Formula & Symmetry & System & measured & Theory & Remark & Theoretical minimum direct band gap [eV] \\
\hline
Hg2TiSe4 & I-4 & - & - & PBEsol & - & 1.073 \\
tetragonal BaTiO3 & P4mm & -1.5% biaxial strain in the (100) plane & unstrained BaTiO3 (tetragonal, P4mm): smallest direct gap = 3.05 eV (single crystal, 298 K, from k^2 extrapolation, optical absorption edge) & HSEsol & - & 3.449 \\
Ga$_{4}$P$_{3}$As & Amm2, No. 38 & - & - & GW (G0W0@PBEsol) & - & 1.828 \\
Cd$_{5}$ZnTe$_{6}$ & P3m1, No. 156 & (11$\bar{2}$0)-plane biaxial strain: +2.25% & - & LDA & - & 0.407 \\
B1 thallium(I) chloride & - & - & TlCl (Pm-3m): smallest direct gap = 3.42 eV & PBE & - & 2.484 \\
HfSSe & P3m1, No. 156 & uniaxial [0001] strain of -4.5%, laterally clamped & - & HSE06@PBE & - & 2.310 \\
Ge$_{3}$Si & P3m1, No. 156 & -1.5% [0001] uniaxial strain & - & HSE06 & - & 0.496 \\
Sn2S3Se & P3m1 & - & - & PBE+D3(BJ) & - & 1.046 \\
SnSiO$_{4}$ & P2$_{1}$, No. 4 & under 3 GPa pressure & - & mBJ & - & 4.206 \\
Cs3NbAl2C3 & P-62m & - & - & RPBE & doubtful: the gap is so narrow that the bands may be crossed or inverted & 0.288 \\
PdPtI$_{4}$ & Pc, No. 7 & - & - & PBE & - & 0.698 \\
InGaN$_{2}$ & P$\bar{4}$m2, No. 115 & (001)-plane biaxial strain: -0.5% & In0.5Ga0.5N (alloy, wurtzite, P63mc): band gap = 1.75 eV (film, 295 K, optical absorption) & LDA & - & 0.392 \\